First-principles data

compound & space group & system & functional & remark & computed band gap [eV] & measured \\
\hline
cubic W₇Co & Im-3m, cubic & - & PBEsol & - & 0.00 & - \\
monoclinic ScTaO₄ & C2/c, monoclinic & using the YTaO₄ cell parameters & PBE & - & 3.54 & - \\
monoclinic NbCl₂Br₂ & Cm, monoclinic & P = 6 GPa & PBE0@PBE & - & 2.24 & - \\
monoclinic SnWO₅ & Cm, monoclinic & - & HSE06 & - & 3.63 & - \\
wurtzite MgO & P63mc & +1.6% uniaxial strain along [0001] & HSE06@PBE & - & 5.12 & unstrained MgO (Fm-3m): band gap = 7.8 eV (direct) \\
hexagonal Y₂InGaO₆ & P-6m2, hexagonal & [1-100] axis strained uniaxially by +2% & PBEsol & - & 2.29 & - \\
orthorhombic GeSb₂Se₂Te₂ & Pmm2, orthorhombic & - & r2SCAN & - & 0.00 & - \\
LiNbO3-type ZnGeO₃ & - & (10-10) in-plane biaxial strain of -1% & HSE06@PBE & - & 3.20 & - \\
monoclinic TaNbO₅ & Pm, monoclinic & (001) in-plane biaxial strain of +1% & r2SCAN & - & 1.95 & - \\
orthorhombic Ba₂SrTi₃O₉ & Amm2, orthorhombic & -2.25% [100] uniaxial strain, lateral dimensions fixed & PBE & - & 2.31 & - \\
Ti3Hf2C2N3 & I4/mmm & +0.8% biaxial strain in the (001) plane & PBE & - & 0.00 & - \\
spinel Sc₂CdS₄ & - & - & LDA & - & 0.66 & optical gap = 2.3 eV (spinel, optical absorption) \\
orthorhombic NiSi & Pnma, orthorhombic & [001] axis strained uniaxially by +1.2% & PBEsol & - & 0.00 & unstrained NiSi (Pnma): band gap = 0 eV (a metal, no gap) \\
zinc-blende GaAs & - & - & HSE06 & - & 0.74 & band gap = 1.43 eV (bulk) \\
monoclinic Sc₈P₃I₃ & C2/m, monoclinic & [001] axis strained uniaxially by -1.5% & PBE & - & 0.00 & - \\
orthorhombic Ba₃ZrTi₂O₉ & Cmmm, orthorhombic & - & PBE & - & 2.04 & - \\
NaCl-type LaBi & - & - & HSEsol & - & 0.00 & band gap = 0 eV (NaCl type, a metal, no gap) \\
rhombohedral WSi₄C₅ & R3m, rhombohedral & - & GFN1-xTB (tight binding) & - & 0.00 & - \\
Sn4ZrSe10 & P-3m1 & - & PBE+D3(BJ) & - & 0.27 & - \\
zinc-blende CdS & F-43m & - & LDA & - & 0.87 & band gap = 2.4 eV (zincblende, 300 K, direct) \\
orthorhombic Au₂O₃ & Fdd2, orthorhombic & - & PBE & doubtful & 0.88 & - \\
orthorhombic W₃MoSe₈ & Pmm2, orthorhombic & P = 1.5 GPa & GFN1-xTB (tight binding) & - & 1.07 & - \\
tetragonal NaGdO₂ & I4₁/amd, tetragonal & - & r2SCAN & - & 4.04 & - \\
monoclinic InS & C2/m, monoclinic & using the InSe cell parameters & PBE0 & - & 2.27 & unstrained InS (orthorhombic, Pnnm): band gap = 1.9 eV \\
rutile-type SiO₂ & - & - & HSE06@PBE & - & 7.51 & optical gap = 8.75 eV (single crystal, 290 K, optical absorption threshold) \\
HgCdSeTe & Pmm2 & -1.5% biaxial strain in the (010) plane & HSE06 & - & 0.51 & - \\
cubic Ta₃Si & Pm-3n, cubic & using the Mo₃Si cell parameters & BLYP & - & 0.00 & unstrained Ta3Si (A15, Pm-3n): band gap = 0 eV (a metal, no gap) \\
WPt6Al6 & Cm & - & r2SCAN & - & 0.00 & - \\
BaPbTi2O6 & Amm2 & - & PBE & - & 2.29 & - \\
SnBiSbS₄ & - & isolated sheet & PBE+D3(BJ) & - & 0.67 & - \\
trigonal K₃AgCr₂O₈ & P-3m1, trigonal & using the K₃NaCr₂O₈ cell parameters & PBE & - & 2.14 & - \\
GaAlN2 & P3m1 & +1.5% biaxial strain in the (10-10) plane & HSE06@PBE & - & 3.64 & - \\